First-principles data

With r2SCAN meta-GGA, we obtain for orthorhombic LiPd6Be5 (Immm) a 450 nm reflectance of 52 %, a 550 nm reflectance of 55 %, a 633 nm reflectance of 59 % and a 650 nm reflectance of 59 %.
Calculations on Sc8P4Se3 (C2/m) with r2SCAN meta-GGA yield a 450 nm reflectance of 32 %, a 550 nm reflectance of 27 %, a 633 nm reflectance of 29 % and a 650 nm reflectance of 29 %.
With r2SCAN meta-GGA, we obtain for monoclinic Na2LiBiMg2O6 (C2/m) a valence-band hole effective mass at an angle of 13° to the reciprocal axis c* of 2.6 m_e, a hole effective mass at 13° from the a axis of 5.9 m_e and a hole effective mass along b of 11 m_e.
Calculations on barium tungstate-II with r2SCAN meta-GGA yield a band gap pressure coefficient of -44.6 meV/GPa, a calculated hydrostatic deformation potential of the gap (dE_g/dlnV) of 2.55 eV and a K of 57.2 GPa. Experiment gives BaWO4 (scheelite, I41/a) a pressure slope of the gap of 8.9 meV/GPa (direct gap) and a bulk modulus of 57 GPa (powder x-ray diffraction under pressure).